Sm2Mo4O15 (P-1): calculated and measured properties

Volume. Calculations give 15.43 Å³/atom with r²SCAN. Measurements give 15.40 Å³/atom (diffraction).